1. ScGaAlN₃ (Imm2, #44), +1.5% uniaxial strain along [010], other dimensions held: r²SCAN calculated minimum vertical band gap 2.502 eV
2. Lu3AuO6 (P-1), on the lattice of Lu3CuO6: PBEsol calculated minimum vertical band gap 2.180 eV
3. BeZn3Te4 (R3m), +6.75% shear strain between [1-100] and [0001]: TASK calculated minimum vertical band gap 2.728 eV
4. Al₆PAs₂Sb₃ (P3m1, #156), -1.5% biaxial strain in the (0001) plane: HSE06 calculated minimum vertical band gap 1.069 eV
5. Mg₇Se₂Te₅ (R3m, #160), +5.4% shear strain between [11-20] and [0001]: CAM-B3LYP (remark: doubtful: the k-mesh, or the interpolation on it, may be too coarse) calculated minimum vertical band gap 7.673 eV
6. Be₃Zn₂S₅ (R3m, #160): vdW-DF2 calculated minimum vertical band gap 3.158 eV
7. PbHg₄Se₅ (Imm2, #44), on the lattice of PbHg4S5: HSE06 (remark: doubtful: a control may not isolate what it is meant to, or may not be quite as described) calculated minimum vertical band gap 1.418 eV
8. ZnGa₂GeN₄ (I-42m, #121): GW (G0W0@HSE06) calculated minimum vertical band gap 3.406 eV [measured: ZnGa2GeN4 (alloy, P63mc): band gap = 3.02 eV]
9. Ag₃SiF₇ (Cm, #8): HSE06 calculated minimum vertical band gap 3.179 eV
10. Sc₃CuO₆ (P-1, #2), +1.5% biaxial strain in the (010) plane: HSE06 calculated minimum vertical band gap 2.371 eV
11. Be2Zn3CdSe2Te4 (C2), +2% uniaxial strain along [100], other dimensions held: LDA calculated minimum vertical band gap 1.057 eV
12. ordered AlAs₀.₅Sb₀.₅ (R3m, #160), -0.5% uniaxial strain along [11-20]: HSE06 calculated minimum vertical band gap 1.130 eV
13. Al₃P₂As (I-4m2, #119), -0.5% biaxial strain in the (110) plane: HSE06@PBE calculated minimum vertical band gap 2.552 eV
14. ordered Sb₂S₁.₅Se₀.₅Te (R3m, #160): r2SCAN+D3(BJ) calculated minimum vertical band gap 0.306 eV
15. SnSi₂ (I-4m2, #119), +1% biaxial strain in the (001) plane: B3LYP calculated minimum vertical band gap 1.484 eV
16. MgSnN₂ (I-42d, #122), -1% uniaxial strain along [100]: HSE06 calculated minimum vertical band gap 2.171 eV [measured: unstrained MgSnN2 (alloy, Fm-3m): band gap = 2.3 eV]